With PBEsol, we obtain for hexagonal Na$_2$AgSn in P6$_3$/mmc, hexagonal (+1.5% uniaxial strain along [0001]) a calculated electronic band gap of 0.00 eV.
With PBE0@PBE, we obtain for rhombohedral In$_3$GaO$_6$ in R3, rhombohedral (+1% biaxial strain in the (0001) plane) a calculated electronic band gap of 3.20 eV.
With HSE03, we obtain for trigonal Sc$_4$GaAlAs$_6$ in P3m1, trigonal (on the lattice of In4GaAlAs6) a calculated electronic band gap of 1.48 eV.
Calculations on tetragonal NbO$_2$ in I4$_1$/a, tetragonal (+0.75% biaxial strain in the (001) plane) with r2SCAN yield a calculated electronic band gap of 0.40 eV. When NbO2 (distorted rutile, body-centred tetragonal, I41/a) is measured, the band gap is 0.85 eV (film, optical absorption).
With r2SCAN, we obtain for ilmenite-type LiAsO$_3$ in R-3, rhombohedral (+1.6% biaxial strain in the (0001) plane, other dimensions held) a calculated electronic band gap of 3.86 eV.
With HSEsol, we obtain for Gd3YNi4Sb4 in P-43m (at 12 GPa) a calculated electronic band gap of 0.40 eV.
With PBE0, we obtain for YSc2N3 in C2/m (+1.5% biaxial strain in the (001) plane, other dimensions held) a calculated electronic band gap of 1.61 eV.
With PBE, we obtain for a sheet of CdCl2 a calculated electronic band gap of 4.09 eV.
Calculations on trigonal SnSSe in P-3m1, trigonal (+1.5% biaxial strain in the (0001) plane, other dimensions held) with HSE06@PBE yield a calculated electronic band gap of 1.41 eV. Experimentally, SnSSe (alloy, P-3m1) has a band gap of 1.59 eV (nanostructure, diffuse reflectance).
With PBE0, we obtain for rhombohedral Sn$_2$GeSi in R3m, rhombohedral (+3.6% biaxial strain in the (0001) plane, other dimensions held) a calculated electronic band gap of 0.74 eV.
Calculations on a nanosheet of InGaTe$_2$ with PBE+D3(BJ) yield a calculated electronic band gap of 1.43 eV.
Calculations on hexagonal LiBiO$_2$ in P-6m2, hexagonal with HSE06@PBE yield a calculated electronic band gap of 1.78 eV.
Calculations on orthorhombic SnPbSi$_2$O$_8$ in Imm2, orthorhombic (at 5 GPa) with PBE0@PBE yield a calculated electronic band gap of 3.94 eV.
Calculations on monoclinic MgZn$_2$S$_3$ in Cm, monoclinic (Cm order) with HSEsol yield a calculated electronic band gap of 3.47 eV.
With GW (G0W0 from PBE), we obtain for trigonal GaAl$_2$As$_3$ in P3m1, trigonal (+1% biaxial strain in the (0001) plane) a calculated electronic band gap of 1.66 eV.
With PBE, we obtain for orthorhombic TiVO$_4$ in Cmmm, orthorhombic (-1.6% biaxial strain in the (100) plane) a calculated electronic band gap of 0.00 eV.
Calculations on tetragonal B$_2$PN in P-4m2, tetragonal with HSE06 yield a calculated electronic band gap of 1.40 eV.
Calculations on trigonal GaAlN$_2$ in P3m1, trigonal (+1% biaxial strain in the (0001) plane, other dimensions held) with HSE06@PBE yield a calculated electronic band gap of 4.06 eV.
Calculations on pyrophanite (MnTiO$_3$) in R-3, rhombohedral (-4.5% biaxial strain in the (0001) plane) with revTPSS yield a calculated electronic band gap of 1.36 eV.
Calculations on orthorhombic InAgSe in Pmmm, orthorhombic (at 15 GPa) with PBE+D4 yield a calculated electronic band gap of 0.00 eV.
With GW (G0W0 from PBEsol), we obtain for alpha-NaAlO$_2$ in R-3m, rhombohedral (-2.4% biaxial strain in the (0001) plane) a calculated electronic band gap of 7.67 eV.
With mBJ, we obtain for tetragonal ZrHf$_3$O$_8$ in P-4m2, tetragonal (at 12 GPa) a calculated electronic band gap of 5.27 eV.
Calculations on trigonal Ge$_3$Si in P3m1, trigonal with r2SCAN+D3(BJ) yield a calculated electronic band gap of 0.50 eV.
With WC, we obtain for cubic FeCoNi$_2$ in F-43m, cubic (at 9 GPa) a calculated electronic band gap of 0.00 eV.
With r2SCAN, we obtain for rhombohedral Ba$_4$HfO$_6$ in R-3c, rhombohedral (+1.5% uniaxial strain along [0001]) a calculated electronic band gap of 3.57 eV.
With HSE06@PBE, we obtain for trigonal Mo$_2$S$_3$Se in P3m1, trigonal a calculated electronic band gap of 1.18 eV. Experimentally, Mo2S3Se (alloy, P63/mmc) has an optical gap of 1.79 eV (1 layer, photoluminescence).
With HSE06@PBE, we obtain for Ba3CdF8 in Pm-3m a calculated electronic band gap of 6.59 eV.
With revTPSS, we obtain for orthorhombic Hf$_2$ZrNbO$_8$ in Pmm2, orthorhombic (+1.5% biaxial strain in the (001) plane, other dimensions held) a calculated electronic band gap of 0.00 eV.
With HSE06@PBE, we obtain for alpha-cristobalite GeO$_2$ in P4$_1$2$_1$2, tetragonal (+2.4% biaxial strain in the (001) plane, other dimensions held) a calculated electronic band gap of 5.27 eV. As measured, unstrained GeO2 (rutile, P42/mnm) has a band gap of 4.68 eV.
With PBEsol, we obtain for cubic CsRbPbCl$_6$ in F-43m, cubic a calculated electronic band gap of 1.24 eV.
Calculations on tetragonal RbSr$_3$AsSe$_2$ in P4/mmm, tetragonal with revPBE yield a calculated electronic band gap of 0.00 eV.
Calculations on CaSO4 in F-43m (+1% uniaxial strain along [001]) with GW (G0W0 from PBEsol) yield a calculated electronic band gap of 8.12 eV.